RbCl (space group R3m), S substituting for Cl (site 2 of 2), 7.14% S
functional: rMGGAC
remark: doubtful: differences from other cells or methods may come from unequal k-meshes, smearings or other settings
largest local spin magnetic moment μ_spin: 0.524 Bohr magnetons

VMoF₆ (space group R3̄, No. 148), (101̄0) slab, slab thickness = 7.4 Å
functional: r²SCAN
largest local spin magnetic moment μ_spin: 1.973 Bohr magnetons

Mn2RuC6N6 (space group P-31m)
functional: r²SCAN
largest local spin magnetic moment μ_spin: 4.392 Bohr magnetons

FeCl₃ (space group P1, No. 1)
functional: r²SCAN
largest local spin magnetic moment μ_spin: 3.795 Bohr magnetons
observed: FeCl3 (R-3): ordered moment = 4.3 μB (for Fe, 4.2 K, neutron diffraction)

Mg₂MnGaN₄ (space group Pmn2₁, No. 31), (110) slab, slab thickness = 8.5 Å
functional: r²SCAN
largest local spin magnetic moment μ_spin: 1.711 Bohr magnetons

3R-CuAlO₂, titanium-on-copper substitution (TiCu), 1 in every 13 substituted
functional: HSE06
remark: doubtful
largest local spin magnetic moment μ_spin: 1.299 Bohr magnetons

Sc₆NiGa₂ (space group P6̄2m, No. 189), neutral scandium vacancy defect (VSc) (14-fold site), supercell size: 27 atoms
functional: r²SCAN
largest local spin magnetic moment μ_spin: 0.378 Bohr magnetons

Cr2TiO4 (space group C2/c)
functional: r²SCAN
largest local spin magnetic moment μ_spin: 3.093 Bohr magnetons

FeCo5Ni2 (space group I4/mmm), (100) surface, 3.5 Å film
functional: HSE06
largest local spin magnetic moment μ_spin: 3.462 Bohr magnetons

KEuSiS₄ (space group P2₁/m, No. 11)
functional: HSE06
largest local spin magnetic moment μ_spin: 6.315 Bohr magnetons

Ca₂SeTe (space group P4/mmm, No. 123), arsenic-on-selenium substitution (AsSe), 10% As substitution
functional: RS-DDH
remark: doubtful: differences from other cells or methods may come from unequal k-meshes, smearings or other settings
largest local spin magnetic moment μ_spin: 0.521 Bohr magnetons

MnPt₃O₈ (space group R3̄m, No. 166), 2D sheet, 2-layer stack
functional: optB88-vdW
remark: not the ground state
largest local spin magnetic moment μ_spin: 2.731 Bohr magnetons